Calculated properties

crystal	space group	system	observed	method	remark	result
LaCoGe3	I4mm, no. 107	-	-	r²SCAN	-	density 7.43 g/cm³; energy above competing phases -52 meV/atom; cohesive energy 4.63 eV/atom; states at Fermi level 0.35 per eV per atom
Tl2BrF	I4/mcm, no. 140	-	-	HSE06	-	calculated least direct gap 2.60 eV
HfNF	R-3m, no. 166	-	-	r2SCAN+rVV10	-	formation energy -2.9 eV/atom
barium manganese trioxide	P4mm, no. 99	-	BaMnO3 (P63/mmc): ordered moment 1.31 μB (for Mn, 1.7 K, neutron powder diffraction)	r2SCAN+U	-	largest atomic moment 2.58 μB; magnetisation 0.56 T; size of the spin polarisation at Fermi level 47 %; lead of parallel spins over the best other order 4 meV per magnetic atom
CaAuAl	Pnma, no. 62	-	-	PBE	-	volume 22 Å³/atom
strontium diarsenate	C2/m, no. 12	-	-	r²SCAN	-	density 4.06 g/cm³; energy above competing phases 38 meV/atom; cohesive energy 4.90 eV/atom
Sn2Sb2O3F12	R-3c	-	-	HSE06+D3	-	formation energy -2.1 eV/atom
SrOsO5	P4/nmm, no. 129	-	-	r2SCAN+rVV10	-	density 5.68 g/cm³; cohesive energy 5.25 eV/atom
LiSr2Cu3Se4	Pmn21, no. 31	-	-	r2SCAN+rVV10	-	volume 20 Å³/atom
TbCo2As2	I4/mmm, no. 139	-	-	r²SCAN	-	formation energy -0.7 eV/atom
Th3C2NF	R-3m	-	-	r²SCAN	-	magnetic moment 0.0 μB/atom
Pd4Pb5	R3m, no. 160	(10-14) surface plane	-	r2SCAN+rVV10	perhaps lowered by a distortion	surface energy 0.9 J/m2
WAl12	Im-3	(310) surface	-	r²SCAN	-	surface energy 1.3 J/m2
Cu2ZnSiO4	C2/c, no. 15	-	-	r²SCAN	-	magnetic moment 0.0 μB/atom
rock-salt zirconium monosulfide	-	-	-	r²SCAN	-	formation energy -1.6 eV/atom
Sb2Te5O16F8	P-1, no. 2	-	-	r2SCAN+rVV10	-	density 5.78 g/cm³; energy above competing phases 25 meV/atom; cohesive energy 3.74 eV/atom
NdPdSb	P63/mmc	(10-12) surface	-	r²SCAN	-	surface energy 0.9 J/m2
InP: InP with 1 P, 1 Si, 1 Zn and 1 H added, and 2 In removed, structure 4a8391	-	-	-	our DFT code (PBEsol)	-	energy from the start -0.60 eV
V2CN	R-3m, no. 166	-	-	r2SCAN+rVV10	-	magnetic moment 0.0 μB/atom
Mg4Rh3PtGa	Amm2	-	-	r²SCAN	-	volume 15 Å³/atom
4H-SiC, doped with 10^20.25 cm⁻³ Al, grown at 2000 °C with anion share 1	-	-	-	HSE06 defect energies in mass action	-	log10 of the holes per cm³ 19.29; log10 of the compensating charge per cm³ 17.55; supersaturation 0.147 eV
ScRe	Pm-3m, no. 221	-	-	PBE	-	volume 17 Å³/atom
LiBaPt	P63/mmc	-	-	PBE	-	formation energy -0.6 eV/atom
KAlGe	P4/nmm, no. 129	(001) surface plane	-	r²SCAN	-	surface energy 0.1 J/m2
tetragonal yttrium(III) phosphate	-	-	optical gap 8.55 eV (powder, 7 K, exciton peak in VUV luminescence excitation spectrum)	HSE06	-	calculated least direct gap 8.04 eV
GaP with 40% AlP, doped with 10^19.3 cm⁻³ Zn, grown at 720 °C with anion share 0.9 and 10^−1 bar of hydrogen, annealed at 550 °C	-	-	-	VASP (PBEsol with hybrid band edges)	-	log10 of the holes per cm³ 17.32; log10 of the compensating charge per cm³ 19.21; supersaturation 0.302 eV
BaCa4Sb3	P-31m, no. 162	(0001) surface plane	-	PBE	-	surface energy 0.4 J/m2
LaThAl3	Cmcm, no. 63	-	-	r²SCAN	-	volume 26 Å³/atom
TbNi4In	F-43m, no. 216	-	-	r²SCAN	4f moments left out	magnetic moment 0.0 μB/atom
fluorite-type niobium dihydride	-	-	-	r2SCAN+rVV10	-	magnetic moment 0.0 μB/atom
LaPdCu4	Cmmm	-	-	r²SCAN	-	volume 16 Å³/atom
CsBeBN2	Fmmm, no. 69	(001) surface plane	-	r2SCAN+rVV10	-	ionization potential 1.2 eV